Zn2CdMgO4 (space group P3m1, no. 156) was studied in PBEsol, where its calculated band gap equals 0.39 eV. nickeline (NiAs) (space group P63/mmc, no. 194) was studied in PBEsol, where its density of states within about 0.2 eV of the Fermi level equals 0.554 states/eV per atom and its mean Fermi velocity equals 5.888 10⁵ m/s. Within PBE, Al2Mg (space group Cmcm, no. 63) (lattice fixed to that of InAl2) is found to have a calculated band gap of 0.00 eV. Within LAK, AlAgO2 (space group Pna21, no. 33) (ε_biax = +1.2% in the (010) plane) is found to have a calculated band gap of 1.51 eV. In the lab, unstrained AlAgO2 (Pna21) shows a band gap of 2.83 eV.